DFT results

ordered In0.5Ga0.5Sb [P3m1] by LDA -> cell volume per atom 31.0 A^3/atom
CoCuAg2 [P4/mmm] by EAM (force field) -> cell volume per atom 14.6 A^3/atom
PtAu [P-6m2] by EAM (force field) -> cell volume per atom 16.1 A^3/atom
RuCu2Al6 [Cmcm] by PBEsol -> cell volume per atom 16.1 A^3/atom
IrPtNi2Si4 [Pm] by PBEsol -> cell volume per atom 13.2 A^3/atom
SnPbSeTe [R3m] by rVV10 -> cell volume per atom 32.1 A^3/atom
δ-tungsten mononitride [P-6m2], +1.6% biaxial strain in the (0001) plane by PBE -> cell volume per atom 10.6 A^3/atom [lab value: unstrained WN (P-6m2): volume = 10.23 Å³/atom (diffraction)]
VAu4Cd [P21] by PBE -> cell volume per atom 18.3 A^3/atom
ordered Ga0.2Al0.8As [Cm], -1% uniaxial strain along [001] by PBEsol -> cell volume per atom 22.8 A^3/atom
In2Al4AsPSb4 [P3m1] by SevenNet-0 (machine-learned potential) -> cell volume per atom 29.1 A^3/atom
high-temperature hexagonal cesium copper trichloride, at 2 GPa by SevenNet-0 (machine-learned potential) -> cell volume per atom 25.1 A^3/atom [lab value: CsCuCl3 (P6122) at ambient pressure: volume = 26.94 Å³/atom (diffraction)]
RuCoNi2Si8 [P4mm], -1% biaxial strain in the (001) plane by PBE -> cell volume per atom 13.5 A^3/atom